[DFT (r2SCAN)] Li-Ag-Cd compound LiAg5Cd4 (P-1, no. 2), (10-1) surface plane: surface energy γ = 0.8 J m⁻²
[r2SCAN+rVV10] Sc2GaTe (scandium gallium telluride) (P63/mmc, no. 194), (10-10) surface plane: surface energy γ = 0.6 J m⁻²
[DFT (r2SCAN)] ditantalum nitride(301) (P42/mnm, no. 136): work function = 3.9 eV
[G0W0 with spin-orbit coupling] Na2TiTeO6 (R3): calculated E_gap = 5.2 eV
[DFT (r2SCAN)] BeZnSi2As4 (I-4, no. 82): calculated E_gap = 1.4 eV
[r2SCAN+rVV10] Sc-In compound ScIn (P4/mmm, no. 123), (110) surface plane: surface energy γ = 1.3 J m⁻²
[r2SCAN+rVV10] ZnMn3Te4 (zinc manganese telluride) (P-43m, no. 215), neutral point defect V(Te): vacancy-induced change in total magnetic moment = 0.00 μB
[DFT (r2SCAN)] Hf3PbC2 (hafnium lead carbide) (P63/mmc, no. 194), (0001) surface plane: surface energy γ = 1.5 J m⁻²
[DFT (r2SCAN)] Gd2PdAl3 (P63/mmc), (10-11) surface: surface energy γ = 1.4 J m⁻²
[DFT (r2SCAN)] NaMgBO3 (C2/c, no. 15): cell volume per atom = 10 A^3/atom; vs lab value: volume = 10.02 Å³/atom (295 K, diffraction)
[the study of a defect (r2SCAN, against HSE06's band edges)] chalcopyrite BeSnP2, point defect Si(P): mid-gap defect formation energy in the most favourable chemical-potential limit = 1.89 eV
[a fit to the RPA's screening (on r2SCAN's bands)] Ag2HgSiO4 (Pmn21): inverse screening length = 1.36 Å⁻¹